Relaxed structures from a DFT study of Ga on C's site in Si2CN4 (Aea2)

They can include metastable forms and reference structures, such as a clean host or a free molecule. Learned potentials proposed many of the starting structures, and made any amorphous part.

A periodic cell (C11GaN48Si24, charge -1), relaxed in r2SCAN with forces of up to 0.13 eV/Å left:
84
Lattice="10.9346 0 0 5.4673 -6.963 -7.2743 5.4673 6.963 -7.2743" pbc="T T T"
C 16.4 0.007 -14.343
Ga 10.945 -0.011 -14.232
N 19.423 -1.189 -11.916
C 13.694 0.016 -11.886
C 19.129 -0.019 -11.897
N 13.439 1.195 -11.9
N 13.961 -1.157 -11.807
N 18.824 1.145 -11.821
Si 7.662 -4.145 -9.698
Si 13.176 -4.122 -9.702
Si 10.424 -2.839 -9.725
Si 15.889 -2.813 -9.719
Si 11.463 2.841 -9.725
Si 16.936 2.813 -9.725
Si 8.71 4.114 -9.711
Si 14.232 4.143 -9.694
N 10.742 -1.189 -9.499
N 16.291 -1.196 -9.495
C 10.941 0.002 -9.525
C 16.414 -0.001 -9.533
N 11.138 1.192 -9.498
N 16.535 1.194 -9.52
N 8.92 -3.218 -8.959
N 14.375 -3.138 -8.955
N 7.513 3.134 -8.954
N 12.969 3.218 -8.964
N 10.227 3.77 -8.953
N 11.659 -3.763 -8.949
N 17.107 -3.735 -8.949
N 15.718 3.725 -8.945
Si 11.508 -4.136 -7.28
Si 8.735 -2.854 -7.287
Si 14.195 -2.732 -7.283
Si 7.699 2.725 -7.282
Si 13.147 2.856 -7.291
Si 10.378 4.146 -7.283
Si 5.892 -4.019 -7.243
N 8.374 1.173 -7.15
Si 16.001 3.998 -7.239
N 13.537 -1.177 -7.13
C 8.346 -0.032 -7.11
C 13.537 0.028 -7.104
N 11.15 -5.77 -7.038
N 8.346 -1.234 -7.016
N 13.502 1.23 -7.026
N 10.713 5.786 -7.046
N 15.978 -5.344 -6.796
N 5.916 5.323 -6.795
N 7.492 -3.776 -6.548
N 13.025 -3.781 -6.533
N 10.258 -3.199 -6.539
N 15.753 -2.78 -6.546
N 6.141 2.758 -6.545
N 11.633 3.222 -6.535
N 8.867 3.777 -6.532
N 14.4 3.758 -6.545
Si 13.135 -4.172 -4.866
Si 7.642 -4.127 -4.878
Si 10.393 -2.818 -4.865
Si 11.494 2.833 -4.864
Si 14.26 4.125 -4.877
Si 8.747 4.167 -4.864
Si 4.91 -2.745 -4.834
Si 6.05 2.73 -4.831
C 10.943 0.008 -4.654
N 10.722 -1.177 -4.626
N 11.162 1.193 -4.627
N 5.171 -1.168 -4.292
C 5.476 -0.005 -4.341
N 5.777 1.158 -4.277
N 11.628 -3.752 -4.118
N 6.151 -3.722 -4.115
N 3.42 -3.233 -4.107
N 8.884 -3.186 -4.106
N 7.542 3.213 -4.102
N 13.005 3.199 -4.107
N 4.813 3.715 -4.114
N 10.259 3.767 -4.116
N 2.841 -1.22 -2.213
C 2.683 -0.025 -2.217
C 8.274 0.021 -2.198
N 2.505 1.169 -2.162
N 8.102 1.213 -2.194
N 8.46 -1.172 -2.142

A periodic cell (C11GaN48Si24, charge +1), relaxed in r2SCAN with forces of up to 0.23 eV/Å left:
84
Lattice="10.9346 0 0 5.4673 -6.963 -7.2743 5.4673 6.963 -7.2743" pbc="T T T"
C 16.381 0.071 -14.266
N 19.402 -1.101 -12.069
C 19.232 0.09 -11.971
N 13.798 -1.148 -11.872
C 13.67 0.052 -11.81
N 19.067 1.279 -11.823
N 13.546 1.248 -11.713
Si 7.677 -4.052 -9.745
Si 13.11 -4.15 -9.683
Si 15.886 -2.874 -9.68
Si 10.391 -2.756 -9.691
Si 16.933 2.757 -9.732
Si 11.377 2.874 -9.7
Si 14.135 4.15 -9.708
Si 8.669 4.251 -9.677
N 10.76 -1.12 -9.496
C 10.833 0.083 -9.461
N 16.263 -1.242 -9.431
C 16.445 -0.054 -9.444
N 16.639 1.14 -9.392
N 10.892 1.288 -9.364
N 17.11 -3.851 -8.96
N 7.495 3.202 -8.963
N 12.908 3.185 -8.961
N 15.65 3.67 -8.992
N 10.207 3.943 -8.96
N 11.607 -3.725 -8.94
N 14.366 -3.238 -8.949
N 8.876 -3.125 -8.938
Ga 6.678 6.372 -7.377
Si 6.051 -4.39 -7.283
Si 11.444 -4.073 -7.259
Si 14.25 -2.879 -7.274
Si 8.704 -2.791 -7.252
Si 13.019 2.74 -7.304
Si 7.743 2.831 -7.311
Si 15.705 3.937 -7.346
Si 10.384 4.235 -7.264
N 5.91 -6.029 -7.11
C 13.677 -0.056 -7.076
N 13.349 1.109 -7.077
N 11.033 -5.695 -6.996
N 8.321 -1.15 -7.026
N 14.019 -1.21 -7.025
C 8.14 0.033 -7.015
N 7.945 1.229 -6.936
N 10.779 5.834 -6.928
N 5.92 4.89 -6.568
N 7.519 -3.78 -6.514
N 12.96 -3.736 -6.514
N 15.719 -3.375 -6.53
N 10.239 -3.091 -6.514
N 11.548 3.187 -6.541
N 6.217 3.32 -6.501
N 14.272 3.679 -6.538
N 8.86 3.858 -6.523
Si 4.928 -2.828 -4.906
Si 11.443 2.855 -4.854
Si 14.193 4.204 -4.884
Si 7.641 -4.123 -4.841
Si 13.135 -4.082 -4.839
Si 10.375 -2.768 -4.829
N 5.366 -1.183 -4.778
C 5.473 0.014 -4.801
N 5.574 1.223 -4.802
Si 5.98 2.84 -4.781
Si 8.717 4.188 -4.824
C 10.974 0.028 -4.566
N 11.179 1.216 -4.559
N 10.793 -1.164 -4.5
N 6.117 -3.759 -4.091
N 11.591 -3.785 -4.111
N 8.836 -3.104 -4.109
N 3.377 -3.016 -4.092
N 7.497 3.203 -4.085
N 12.943 3.314 -4.121
N 4.741 3.788 -4.084
N 10.218 3.789 -4.093
N 2.755 1.25 -2.431
C 2.725 0.085 -2.217
N 7.902 1.153 -2.205
C 8.18 -0.015 -2.131
N 8.452 -1.19 -2.001
N 2.594 -1.104 -1.829

A periodic cell (C11GaN48Si24, charge +1, atomic moments summing to 1.4 μB), relaxed in r2SCAN with forces of up to 0.10 eV/Å left:
84
Lattice="10.9346 0 0 5.4673 -6.963 -7.2743 5.4673 6.963 -7.2743" pbc="T T T"
C 16.348 0.032 -14.283
Ga 10.364 -0.279 -13.552
N 19.851 -0.944 -12.32
C 19.238 0.112 -12.009
N 13.771 -1.201 -11.833
C 13.65 0 -11.848
N 13.505 1.198 -11.799
N 18.795 1.189 -11.803
Si 13.133 -4.178 -9.684
Si 7.683 -4.085 -9.716
Si 15.863 -2.858 -9.686
Si 10.42 -2.805 -9.689
Si 11.418 2.847 -9.694
Si 16.94 2.77 -9.737
Si 14.185 4.122 -9.691
Si 8.689 4.18 -9.691
N 16.689 1.115 -9.576
N 10.781 -1.171 -9.48
C 16.458 -0.063 -9.504
C 10.906 0.029 -9.468
N 16.255 -1.245 -9.387
N 11.016 1.228 -9.419
N 12.932 3.2 -8.956
N 15.655 3.589 -8.969
N 11.621 -3.783 -8.939
N 17.09 -3.833 -8.939
N 14.352 -3.213 -8.94
N 8.896 -3.139 -8.945
N 7.49 3.181 -8.949
N 10.211 3.836 -8.948
Si 11.437 -4.125 -7.263
Si 8.715 -2.819 -7.264
Si 14.169 -2.803 -7.285
Si 7.711 2.767 -7.286
Si 13.101 2.816 -7.292
Si 15.919 3.901 -7.318
Si 10.371 4.177 -7.27
Si 5.972 -4.115 -7.246
N 5.782 5.407 -7.193
C 8.245 -0.025 -7.057
C 13.596 -0.004 -7.069
N 8.242 1.179 -7.103
N 11.04 -5.736 -6.971
N 8.255 -1.227 -6.955
N 13.714 -1.203 -7.038
N 13.467 1.193 -7.042
N 10.731 5.8 -6.971
N 5.284 -5.57 -6.714
N 7.516 -3.834 -6.532
N 12.979 -3.808 -6.527
N 10.243 -3.121 -6.521
N 15.703 -3.081 -6.527
N 6.159 2.924 -6.511
N 11.611 3.222 -6.527
N 14.375 3.732 -6.547
N 8.861 3.799 -6.516
Si 14.28 4.178 -4.906
Si 7.65 -4.147 -4.84
Si 13.074 -4.062 -4.848
Si 4.916 -2.813 -4.83
Si 10.357 -2.733 -4.847
Si 6.01 2.743 -4.804
Si 11.488 2.895 -4.848
Si 8.708 4.142 -4.837
N 10.69 -1.095 -4.589
C 10.992 0.075 -4.594
N 5.264 -1.205 -4.507
C 5.434 -0.016 -4.485
N 11.305 1.241 -4.544
N 5.596 1.174 -4.384
N 6.127 -3.79 -4.099
N 11.585 -3.709 -4.107
N 3.403 -3.203 -4.091
N 8.843 -3.126 -4.109
N 7.519 3.141 -4.087
N 12.97 3.439 -4.088
N 4.815 3.805 -4.109
N 10.227 3.787 -4.094
N 2.659 1.253 -2.353
C 2.74 0.049 -2.306
N 2.836 -1.151 -2.231
C 8.253 -0.028 -2.123
N 8.007 1.15 -2.145
N 8.52 -1.204 -2.01

A periodic cell (C11GaN48Si24, charge +3), relaxed in r2SCAN with forces of up to 0.20 eV/Å left:
84
Lattice="10.9346 0 0 5.4673 -6.963 -7.2743 5.4673 6.963 -7.2743" pbc="T T T"
C 16.401 0.055 -14.23
N 19.365 -1.084 -12.044
C 19.22 0.109 -11.949
N 13.891 -1.165 -11.773
C 13.634 0.013 -11.817
N 13.361 1.189 -11.834
N 19.089 1.303 -11.805
Si 7.718 -4.032 -9.754
Si 13.094 -4.178 -9.684
Si 15.857 -2.897 -9.7
Si 10.404 -2.728 -9.684
Si 16.945 2.744 -9.725
Si 11.362 2.889 -9.688
Si 14.137 4.119 -9.694
Si 8.667 4.252 -9.664
N 10.785 -1.105 -9.464
C 16.491 -0.094 -9.463
N 16.265 -1.28 -9.428
C 10.831 0.1 -9.447
N 16.721 1.091 -9.435
N 10.865 1.307 -9.371
N 17.126 -3.845 -8.957
N 12.895 3.184 -8.952
N 15.644 3.617 -8.977
N 11.601 -3.733 -8.935
N 14.366 -3.276 -8.939
N 8.88 -3.097 -8.927
N 7.486 3.22 -8.945
N 10.2 3.965 -8.944
Ga 6.709 6.307 -7.56
N 5.951 -6.001 -7.417
Si 6.064 -4.313 -7.279
Si 11.44 -4.09 -7.256
Si 14.235 -2.883 -7.272
Si 13.02 2.736 -7.299
Si 7.733 2.846 -7.293
Si 15.69 3.947 -7.34
Si 8.712 -2.764 -7.241
Si 10.39 4.229 -7.245
C 13.694 -0.062 -7.08
N 13.388 1.106 -7.083
N 11.049 -5.709 -6.974
N 14.018 -1.225 -7.023
N 8.35 -1.129 -6.987
C 8.128 0.049 -6.99
N 7.886 1.237 -6.927
N 10.8 5.82 -6.874
N 5.908 4.951 -6.589
N 7.512 -3.76 -6.505
N 12.958 -3.739 -6.504
N 15.719 -3.385 -6.513
N 10.236 -3.111 -6.504
N 11.539 3.152 -6.536
N 6.211 3.385 -6.495
N 14.259 3.697 -6.531
N 8.854 3.874 -6.514
Si 4.922 -2.785 -4.885
N 5.524 1.258 -4.855
Si 11.456 2.825 -4.853
Si 14.184 4.228 -4.883
Si 7.613 -4.122 -4.83
Si 13.14 -4.066 -4.823
Si 10.369 -2.797 -4.819
N 5.378 -1.152 -4.81
C 5.455 0.049 -4.84
Si 5.961 2.869 -4.784
Si 8.716 4.156 -4.811
N 10.718 -1.174 -4.484
C 10.972 0.005 -4.543
N 11.254 1.178 -4.514
N 11.596 -3.785 -4.1
N 6.105 -3.726 -4.08
N 8.846 -3.181 -4.09
N 3.371 -2.982 -4.083
N 7.48 3.195 -4.079
N 12.94 3.328 -4.114
N 10.21 3.724 -4.093
N 4.732 3.819 -4.076
N 2.803 1.272 -2.447
C 2.755 0.115 -2.223
N 7.89 1.126 -2.206
C 8.197 -0.037 -2.141
N 8.51 -1.204 -2.021
N 2.577 -1.07 -1.809

A periodic cell (C11GaN48Si24, atomic moments summing to 0.7 μB), relaxed in r2SCAN with forces of up to 0.13 eV/Å left:
84
Lattice="10.9346 0 0 5.4673 -6.963 -7.2743 5.4673 6.963 -7.2743" pbc="T T T"
C 16.404 0.007 -14.332
Ga 10.924 -0.006 -14.03
N 19.493 -1.153 -11.95
C 13.666 0.002 -11.897
C 19.161 0.009 -11.908
N 13.365 1.171 -11.928
N 13.932 -1.169 -11.825
N 18.866 1.173 -11.831
Si 7.671 -4.14 -9.704
Si 13.177 -4.123 -9.697
Si 10.428 -2.831 -9.714
Si 15.88 -2.804 -9.724
Si 11.458 2.837 -9.714
Si 16.941 2.808 -9.731
Si 8.709 4.13 -9.698
Si 14.22 4.151 -9.7
N 10.745 -1.186 -9.478
N 16.291 -1.194 -9.483
C 10.942 0.004 -9.499
C 16.415 0.001 -9.521
N 11.137 1.194 -9.474
N 16.538 1.196 -9.5
N 17.108 -3.727 -8.954
N 8.917 -3.209 -8.96
N 7.508 3.142 -8.95
N 12.969 3.22 -8.964
N 15.715 3.724 -8.953
N 10.229 3.778 -8.952
N 11.658 -3.768 -8.949
N 14.375 -3.134 -8.948
Si 11.498 -4.14 -7.279
Si 5.92 -3.97 -7.265
Si 8.739 -2.853 -7.287
Si 14.181 -2.728 -7.281
Si 7.709 2.733 -7.284
Si 13.144 2.862 -7.292
Si 15.967 3.966 -7.264
Si 10.384 4.151 -7.281
N 13.589 -1.157 -7.106
C 8.303 -0.042 -7.087
C 13.578 0.048 -7.086
N 8.307 1.162 -7.118
N 11.146 -5.769 -7.023
N 15.934 -5.346 -6.968
N 8.319 -1.245 -7.002
N 13.543 1.25 -7.011
N 5.947 5.344 -6.968
N 10.725 5.784 -7.033
N 7.489 -3.789 -6.549
N 13.012 -3.766 -6.532
N 10.254 -3.196 -6.534
N 15.742 -2.835 -6.525
N 6.149 2.832 -6.526
N 11.634 3.217 -6.535
N 8.873 3.774 -6.529
N 14.398 3.785 -6.547
Si 7.635 -4.133 -4.871
Si 13.128 -4.146 -4.864
Si 10.387 -2.811 -4.863
Si 11.497 2.833 -4.865
Si 14.259 4.142 -4.872
Si 8.755 4.154 -4.861
Si 4.906 -2.744 -4.812
Si 6.048 2.743 -4.812
N 10.718 -1.173 -4.62
C 10.945 0.011 -4.646
N 11.172 1.194 -4.616
C 5.477 0 -4.363
N 5.185 -1.165 -4.315
N 5.768 1.165 -4.309
N 11.622 -3.752 -4.119
N 6.137 -3.742 -4.115
N 3.409 -3.21 -4.097
N 8.876 -3.196 -4.107
N 7.545 3.209 -4.098
N 13.007 3.222 -4.108
N 4.82 3.744 -4.114
N 10.264 3.771 -4.116
N 2.84 -1.208 -2.199
C 2.679 -0.015 -2.21
C 8.275 0.023 -2.196
N 2.502 1.18 -2.16
N 8.105 1.215 -2.191
N 8.461 -1.17 -2.137

A periodic cell (C11GaN48Si24, charge +2, atomic moments summing to 0.7 μB), relaxed in r2SCAN with forces of up to 0.24 eV/Å left:
84
Lattice="10.9346 0 0 5.4673 -6.963 -7.2743 5.4673 6.963 -7.2743" pbc="T T T"
C 16.387 0.05 -14.292
N 13.707 -1.013 -12.479
N 19.377 -1.098 -12.051
C 13.676 0.135 -11.984
C 19.201 0.092 -11.947
N 19.041 1.283 -11.801
N 13.586 1.275 -11.664
Si 7.642 -4.095 -9.752
Si 13.112 -4.099 -9.704
Si 10.366 -2.787 -9.691
Si 15.871 -2.834 -9.674
Si 11.386 2.845 -9.69
Si 16.908 2.781 -9.741
Si 8.671 4.236 -9.655
Si 14.122 4.19 -9.692
N 10.708 -1.147 -9.489
C 10.819 0.053 -9.455
N 16.304 -1.231 -9.37
C 16.444 -0.035 -9.427
N 16.587 1.164 -9.42
N 10.922 1.255 -9.366
N 7.479 3.187 -8.972
N 12.916 3.18 -8.96
N 15.639 3.709 -8.997
N 10.211 3.906 -8.971
N 17.062 -3.891 -8.95
N 11.604 -3.735 -8.945
N 8.853 -3.188 -8.938
N 14.353 -3.189 -8.946
Si 15.698 3.95 -7.352
Si 6.069 -4.336 -7.262
Si 11.449 -4.087 -7.263
Si 14.242 -2.869 -7.264
Si 8.721 -2.818 -7.262
Si 13.025 2.736 -7.297
Si 7.715 2.778 -7.331
Si 10.396 4.208 -7.29
N 13.361 1.106 -7.055
N 6.315 -6.035 -7.002
N 11.038 -5.714 -7.011
N 8.291 -1.201 -7.021
N 14.053 -1.208 -6.968
C 13.699 -0.056 -7.037
C 8.105 -0.017 -7.03
N 7.894 1.174 -6.975
N 10.767 5.815 -6.96
Ga 7.123 6.213 -7.008
N 8.86 3.798 -6.569
N 5.931 4.866 -6.587
N 7.535 -3.807 -6.487
N 12.962 -3.743 -6.513
N 15.711 -3.408 -6.51
N 10.243 -3.103 -6.515
N 11.546 3.179 -6.54
N 6.199 3.293 -6.5
N 14.267 3.694 -6.54
Si 4.923 -2.82 -4.882
Si 11.397 2.897 -4.852
Si 8.702 4.231 -4.908
Si 14.163 4.204 -4.882
Si 7.648 -4.053 -4.798
Si 13.123 -4.074 -4.831
Si 10.386 -2.725 -4.839
N 5.402 -1.189 -4.779
C 5.53 0.009 -4.772
Si 5.97 2.854 -4.779
N 5.67 1.213 -4.742
N 10.807 -1.115 -4.555
C 10.906 0.088 -4.571
N 11.015 1.29 -4.51
N 6.113 -3.774 -4.082
N 11.581 -3.753 -4.112
N 3.368 -3 -4.081
N 8.841 -3.046 -4.102
N 7.475 3.341 -4.09
N 12.908 3.309 -4.114
N 4.705 3.765 -4.083
N 10.192 3.919 -4.114
N 2.674 1.197 -2.45
N 7.957 1.204 -2.304
C 8.177 0.027 -2.176
C 2.703 0.057 -2.134
N 8.404 -1.153 -1.993
N 2.676 -1.115 -1.669

A periodic cell (C11GaN48Si24, charge -3), relaxed in r2SCAN with forces of up to 0.23 eV/Å left:
84
Lattice="10.9346 0 0 5.4673 -6.963 -7.2743 5.4673 6.963 -7.2743" pbc="T T T"
C 16.386 0.053 -14.414
Ga 10.789 -0.02 -12.683
N 13.908 -1.059 -11.888
C 13.797 0.147 -11.884
C 18.893 -0.091 -11.785
N 18.776 1.12 -11.785
N 13.703 1.347 -11.82
N 18.969 -1.292 -11.721
C 10.88 0.018 -10.45
Si 10.446 -2.726 -9.81
N 10.785 -1.123 -9.811
N 10.998 1.159 -9.808
Si 11.439 2.724 -9.819
Si 7.739 -4.101 -9.749
Si 13.17 -4.076 -9.713
Si 15.964 -2.818 -9.653
Si 16.913 2.895 -9.659
Si 8.761 4.142 -9.739
Si 14.172 4.179 -9.652
N 16.297 -1.155 -9.355
C 16.402 0.048 -9.398
N 16.493 1.259 -9.379
N 11.676 -3.678 -8.953
N 8.947 -3.121 -8.972
N 12.966 3.108 -9.007
N 7.521 3.223 -8.962
N 10.264 3.762 -8.988
N 17.154 -3.833 -8.928
N 14.422 -3.181 -8.948
N 15.723 3.909 -8.897
Si 11.48 -4.089 -7.303
Si 14.248 -2.888 -7.261
Si 8.797 -2.742 -7.314
Si 13.014 2.63 -7.347
Si 7.721 2.885 -7.287
Si 10.427 4.172 -7.329
Si 6.059 -4.318 -7.199
N 12.949 0.939 -7.242
N 10.978 -5.704 -7.099
C 13.387 -0.173 -7.123
C 8.362 0.098 -7.086
N 8.26 1.3 -7.068
Si 15.754 4.06 -7.137
N 10.849 5.811 -7.137
N 8.463 -1.1 -7.028
N 13.792 -1.296 -6.943
N 5.781 -5.846 -6.73
N 15.774 -3.156 -6.561
N 6.205 3.133 -6.552
N 13.014 -3.88 -6.525
N 7.596 -3.675 -6.547
N 10.312 -3.09 -6.516
N 11.593 3.21 -6.537
N 14.329 3.271 -6.547
N 8.903 3.914 -6.539
N 15.499 5.353 -6.096
Si 14.38 4.235 -5.052
Si 7.728 -4.014 -4.884
Si 4.94 -2.799 -4.901
Si 6.077 2.787 -4.865
Si 13.119 -4.205 -4.832
Si 10.442 -2.725 -4.835
Si 11.525 2.912 -4.837
Si 8.789 4.258 -4.846
C 5.552 -0.016 -4.66
N 6.03 1.092 -4.668
N 5.084 -1.128 -4.604
N 10.883 -1.113 -4.578
C 10.943 0.096 -4.607
N 10.996 1.299 -4.575
N 11.624 -3.73 -4.075
N 6.236 -3.606 -4.143
N 3.446 -3.257 -4.126
N 8.927 -3.043 -4.077
N 13.042 3.188 -4.141
N 7.574 3.273 -4.112
N 4.764 3.52 -4.083
N 10.305 3.903 -4.089
C 2.812 0.021 -2.252
N 2.921 -1.187 -2.242
C 8.139 0.031 -2.171
N 2.719 1.22 -2.221
N 8.012 1.23 -2.208
N 8.231 -1.172 -2.094

A periodic cell (C11GaN48Si24, charge -2, atomic moments summing to 0.6 μB), relaxed in r2SCAN with forces of up to 0.49 eV/Å left:
84
Lattice="10.9346 0 0 5.4673 -6.963 -7.2743 5.4673 6.963 -7.2743" pbc="T T T"
C 16.386 0.054 -14.328
Ga 10.674 0.025 -13.224
N 13.793 -1.149 -11.884
C 13.707 0.056 -11.884
N 18.78 1.178 -11.768
N 13.634 1.258 -11.81
C 19.055 -0.004 -11.664
N 19.266 -1.178 -11.489
Si 7.748 -4.013 -9.802
Si 13.188 -4.149 -9.711
Si 10.466 -2.797 -9.734
Si 15.931 -2.763 -9.698
Si 11.452 2.827 -9.745
Si 16.947 2.918 -9.688
Si 14.173 4.135 -9.676
Si 8.766 4.229 -9.746
C 10.909 0.032 -9.551
N 10.917 -1.172 -9.472
N 10.894 1.242 -9.547
N 16.162 -1.095 -9.423
C 16.383 0.089 -9.446
N 16.582 1.282 -9.405
N 17.192 -3.678 -8.993
N 14.419 -3.207 -8.964
N 8.965 -3.115 -8.955
N 12.986 3.071 -8.982
N 7.544 3.276 -8.974
N 10.281 3.862 -8.983
N 11.685 -3.753 -8.948
N 15.712 3.862 -8.93
N 5.762 -5.92 -7.352
Si 6.068 -4.311 -7.348
Si 11.483 -4.101 -7.276
Si 14.276 -2.914 -7.274
Si 8.762 -2.775 -7.29
N 12.893 0.868 -7.29
Si 13.043 2.572 -7.314
Si 7.712 2.886 -7.307
Si 10.436 4.191 -7.299
Si 15.712 3.959 -7.195
C 13.424 -0.205 -7.138
C 8.274 0.063 -7.095
N 8.174 1.265 -7.108
N 10.981 -5.704 -7.039
N 8.377 -1.138 -7.028
N 10.843 5.813 -7.01
N 13.923 -1.287 -6.943
N 15.786 -3.257 -6.562
N 11.611 3.193 -6.559
N 13.018 -3.853 -6.526
N 7.574 -3.759 -6.544
N 10.299 -3.08 -6.526
N 14.392 3.106 -6.478
N 6.214 3.186 -6.544
N 8.91 3.873 -6.549
N 15.279 5.331 -6.32
Si 14.392 4.309 -5.062
Si 7.718 -4.1 -4.877
Si 4.972 -2.843 -4.915
Si 6.068 2.815 -4.862
Si 11.544 2.941 -4.854
Si 8.774 4.2 -4.862
Si 13.132 -4.155 -4.83
Si 10.42 -2.71 -4.844
N 5.302 -1.202 -4.652
C 5.546 -0.021 -4.668
N 10.758 -1.074 -4.585
C 10.947 0.121 -4.589
N 5.804 1.155 -4.63
N 11.127 1.311 -4.54
N 13.05 3.334 -4.179
N 6.199 -3.756 -4.127
N 11.638 -3.669 -4.087
N 3.461 -3.196 -4.129
N 8.912 -3.112 -4.098
N 7.593 3.187 -4.114
N 4.842 3.724 -4.09
N 10.299 3.907 -4.119
N 2.715 1.3 -2.353
C 2.809 0.103 -2.314
N 2.931 -1.103 -2.249
C 8.137 -0.028 -2.179
N 8.03 1.172 -2.177
N 8.197 -1.234 -2.141

A periodic cell (C11GaN48Si24, atomic moments summing to 0.7 μB), relaxed in r2SCAN with forces of up to 0.11 eV/Å left:
84
Lattice="10.9346 0 0 5.4673 -6.963 -7.2743 5.4673 6.963 -7.2743" pbc="T T T"
Ga 10.92 -0.002 -14.264
C 16.403 -0.007 -14.311
N 13.42 1.155 -11.952
N 19.366 -1.167 -11.936
C 13.625 -0.035 -11.915
C 19.176 0.026 -11.912
N 13.802 -1.223 -11.837
N 19.012 1.218 -11.847
Si 13.137 -4.185 -9.699
Si 7.637 -4.11 -9.705
Si 10.416 -2.828 -9.715
Si 15.815 -2.781 -9.74
Si 11.45 2.821 -9.714
Si 16.985 2.775 -9.735
Si 14.229 4.105 -9.705
Si 8.729 4.182 -9.697
N 15.976 -1.127 -9.501
C 10.933 -0.003 -9.463
C 16.402 -0.002 -9.517
N 16.827 1.122 -9.479
N 10.733 -1.192 -9.437
N 11.133 1.186 -9.431
N 11.629 -3.791 -8.953
N 17.103 -3.6 -8.962
N 8.909 -3.22 -8.965
N 14.346 -3.215 -8.952
N 7.52 3.214 -8.951
N 12.957 3.214 -8.966
N 15.698 3.599 -8.961
N 10.237 3.784 -8.954
Si 11.483 -4.153 -7.277
Si 5.91 -3.931 -7.29
Si 8.731 -2.854 -7.291
Si 14.159 -2.748 -7.299
Si 7.703 2.742 -7.299
Si 13.136 2.849 -7.293
Si 15.957 3.93 -7.287
Si 10.384 4.14 -7.277
N 13.573 -1.17 -7.165
N 8.292 1.163 -7.175
N 15.933 -5.334 -7.116
C 8.298 -0.04 -7.123
C 13.572 0.034 -7.123
N 5.923 5.334 -7.086
N 11.143 -5.783 -7.005
N 8.322 -1.242 -7.019
N 13.551 1.237 -7.028
N 10.728 5.77 -7.006
N 7.473 -3.783 -6.553
N 14.392 3.778 -6.552
N 12.995 -3.766 -6.53
N 10.24 -3.21 -6.534
N 15.716 -2.84 -6.525
N 6.147 2.828 -6.526
N 11.625 3.195 -6.534
N 8.87 3.758 -6.531
Si 7.627 -4.159 -4.881
Si 13.15 -4.125 -4.863
Si 10.385 -2.833 -4.863
Si 11.48 2.82 -4.862
Si 8.716 4.118 -4.865
Si 14.236 4.151 -4.879
Si 4.927 -2.744 -4.816
Si 6.004 2.738 -4.818
N 10.737 -1.197 -4.615
C 10.933 -0.006 -4.641
N 11.128 1.184 -4.61
C 5.467 -0.002 -4.373
N 5.392 -1.202 -4.329
N 5.542 1.198 -4.315
N 6.115 -3.806 -4.127
N 11.623 -3.788 -4.126
N 8.866 -3.211 -4.116
N 3.403 -3.131 -4.106
N 7.526 3.128 -4.107
N 12.999 3.198 -4.117
N 4.814 3.799 -4.128
N 10.241 3.775 -4.128
N 2.956 -1.134 -2.189
C 2.661 0.032 -2.177
C 8.27 -0.035 -2.182
N 7.981 1.132 -2.197
N 8.584 -1.202 -2.098
N 2.339 1.197 -2.095

A periodic cell (C11GaN48Si24, charge -2, atomic moments summing to 0.6 μB), relaxed in r2SCAN with forces of up to 0.24 eV/Å left:
84
Lattice="10.9346 0 0 5.4673 -6.963 -7.2743 5.4673 6.963 -7.2743" pbc="T T T"
C 16.416 -0.06 -14.336
Ga 11.77 -0.09 -13.565
C 13.512 -0.066 -11.942
C 19.125 -0.051 -11.894
N 19.023 1.152 -11.877
N 19.224 -1.25 -11.828
N 14.013 -1.196 -11.67
N 13.562 1.15 -11.632
Si 10.421 -2.836 -9.76
Si 14.13 4.016 -9.796
Si 13.105 -4.232 -9.746
Si 7.682 -4.119 -9.684
Si 15.84 -2.891 -9.716
Si 11.406 2.796 -9.747
Si 16.869 2.771 -9.697
Si 8.68 4.146 -9.712
N 10.965 -1.24 -9.626
C 10.962 -0.033 -9.574
N 10.963 1.17 -9.476
N 16.21 -1.263 -9.416
C 16.4 -0.07 -9.447
N 16.626 1.114 -9.402
N 11.59 -3.855 -8.983
N 14.327 -3.279 -8.976
N 8.891 -3.08 -8.987
N 12.908 3.109 -8.966
N 7.451 3.204 -8.964
N 15.626 3.709 -8.981
N 10.188 3.754 -8.957
N 17.083 -3.817 -8.941
Si 11.429 -4.197 -7.301
Si 14.135 -2.877 -7.314
Si 8.834 -2.567 -7.321
N 9.03 -0.869 -7.324
Si 13.096 2.765 -7.298
Si 7.606 2.891 -7.278
Si 10.38 4.099 -7.28
Si 15.818 4.259 -7.313
Si 6.142 -3.873 -7.208
C 8.488 0.197 -7.159
N 13.621 -1.271 -7.125
C 13.564 -0.066 -7.106
N 16.089 5.861 -7.138
N 11.025 -5.82 -7.029
N 13.495 1.136 -7.028
N 7.981 1.272 -6.951
N 10.886 5.699 -7.041
N 10.252 -3.207 -6.555
N 15.641 -3.123 -6.55
N 6.091 3.196 -6.562
N 14.292 3.743 -6.556
N 12.953 -3.876 -6.547
N 7.481 -3.059 -6.484
N 11.561 3.073 -6.533
N 8.846 3.846 -6.531
N 6.516 -5.263 -6.363
Si 7.477 -4.322 -5.095
Si 13.092 -4.203 -4.859
Si 4.861 -2.819 -4.857
Si 5.971 2.811 -4.909
Si 14.161 4.098 -4.89
Si 10.309 -2.947 -4.85
Si 11.448 2.711 -4.848
Si 8.715 4.169 -4.827
N 10.721 -1.309 -4.553
N 5.12 -1.171 -4.574
C 10.927 -0.123 -4.596
C 5.377 0.003 -4.642
N 11.144 1.068 -4.582
N 5.616 1.182 -4.646
N 8.805 -3.338 -4.169
N 11.567 -3.896 -4.119
N 6.086 -3.748 -4.11
N 3.335 -3.183 -4.115
N 12.957 3.127 -4.105
N 7.48 3.153 -4.134
N 4.738 3.731 -4.138
N 10.22 3.66 -4.105
N 8.232 -1.301 -2.314
C 8.121 -0.105 -2.291
N 2.893 -1.172 -2.166
C 2.783 0.03 -2.193
N 7.986 1.099 -2.233
N 2.7 1.234 -2.162
